Simulation summary

1. stannite Cu2CdSnSe4: PET-OMat-S+D3(BJ) (machine-learned potential) volume per atom 24.3 Å3/atom; vs lab value: volume = 24.26 Å³/atom (diffraction)
2. Zn5S3Se2 (R3m): optB88-vdW volume per atom 21.8 Å3/atom
3. B1 LiCl: GW (G0W0 from PBE) calculated lowest direct bandgap 9.115 eV; vs lab value: band gap = 9.5 eV (rock-salt, approximate)
4. InP, +3% biaxial strain in the (001) plane: CHGNet 0.3.0 (machine-learned potential) volume per atom 26.6 Å3/atom; vs lab value: unstrained InP (F-43m): volume = 25.03 Å³/atom (diffraction)
5. tiemannite (HgSe), at 0.5 GPa: DFT (PBEsol) volume per atom 28.5 Å3/atom; vs lab value: HgSe (F-43m) at ambient pressure: volume = 27.98 Å³/atom (diffraction)
6. MgZnO2 (R-3m, no. 166), -2% uniaxial strain along [1-100]: PET-OMAD-S (machine-learned potential) strain energy 3.082 meV/atom, uniaxial stress (tension positive) -5.254 GPa
7. Mg3Cu3Bi4 (P-43m, no. 215): PBEsol+D3 D(E) averaged from about 0.2 eV below to about 0.2 eV above EF 0.441 states/eV per atom
8. FeGeSi (Ima2, no. 46): PET-OMat-S (machine-learned potential) Hill-averaged shear modulus GH 79.85 GPa, VRH-averaged elastic modulus E 201.7 GPa